Calculated properties

NbCo6Ge3Si3 (space group P6mm, No. 183); MACE-MPA-0 (machine-learned potential); K0 188 GPa
YAlN2 (space group R-3m, No. 166); rev-vdW-DF2; K0 186 GPa
In4AlBAs6 (space group P3m1, No. 156); PET-OMAD-S (machine-learned potential); K0 60 GPa
SnSi4C5 (space group I-4m2, No. 119); PET-MAD-S 1.6 (machine-learned potential); K0 194 GPa
InScN2 (space group P4/mmm); DFT-PBEsol; K0 194 GPa
Ta4AlTe4Se4 (space group F-43m, No. 216); PET-MAD-S 1.6 (machine-learned potential); K0 55 GPa
Hf5B4N (space group R-3m, No. 166); MACE-MPA-0 (machine-learned potential); K0 180 GPa
Sn2ZrTiO6 (space group P4/mmm); SevenNet-l3i5 (machine-learned potential); K0 162 GPa
Mg2GeSiO6 (space group R3, No. 146); rigid-ion Morse (force field); K0 194 GPa
NaGaO2 (space group Pna21, No. 33); DFT-PBEsol; K0 78 GPa
Al3Co (space group Pm-3m, No. 221); EAM (force field); K0 101 GPa
CdSnO3 (space group R3c); SevenNet-0 (machine-learned potential); K0 148 GPa [experiment: CdSnO3 (phase not stated): bulk modulus 185 GPa]
Ru3AuAlB7 (space group Pm, No. 6); PET-MAD-S 1.6 (machine-learned potential); K0 126 GPa
D022 TiAl3 (space group I4/mmm, No. 139); DFT-PBE; K0 106 GPa [experiment: bulk modulus 97 GPa (ultrasonic pulse echo)]
Cd2HgSeTe2 (space group I-4m2, No. 119); DFT-PBEsol; K0 45 GPa
Fe (space group Fm-3m, No. 225); DFT (LDA) (remark: doubtful); K0 345 GPa [experiment: Fe (Im-3m): bulk modulus 160 GPa (approximate value)]
NbCo2Al (space group P4/mmm); MACE-MPA-0 (machine-learned potential); K0 202 GPa
In2AuSb3 (space group Cm, No. 8), Cm order; PET-OMat-S (machine-learned potential); K0 41 GPa
Sr2RuPbO6 (space group P4/mmm, No. 123); MACE-MPA-0 (machine-learned potential); K0 121 GPa
Cd5Zn3S7Se (space group P3m1, No. 156); Stillinger-Weber (force field); K0 72 GPa
Fe2PtNi (space group Pmmm, No. 47); MACE-MPA-0 (machine-learned potential); K0 189 GPa
Al3PSb2 (space group Imm2), on the lattice of Ga3PSb2; DFT (LDA); K0 70 GPa
Al7P4As3 (space group R3m); GFN1-xTB (tight binding); K0 69 GPa
γ-InSe (space group R3m); PBE+D3(BJ); K0 27 GPa [experiment: bulk modulus 24 GPa (γ, single crystal, single-crystal XRD)]